Calculated properties

[SevenNet-l3i5+D3(BJ) (machine-learned potential)] bismuth oxyselenide (Bi2O2Se) (I4/mmm): energy of formation = -1.1 eV per atom [measured: formation enthalpy = -438 kJ/mol (give or take 0.035, at 298 K, from decomposition pressures)]
[PBE] copper diselenide (CuSe2) (Pnnm), (100) slab, 12.7 Å thick film: surface energy = 0.4 J/m²
[PET-OMat-S (machine-learned potential)] Fe1 Mn1 Ni1 (110) surface (I4mm), 6.9 Å thick film (remark: not the ground state): surface energy = 2.3 J/m²
[r2SCAN+D3(BJ)-ATM] Al1 N2 Sc1 (R-3m): mean electronic relative permittivity = 7.147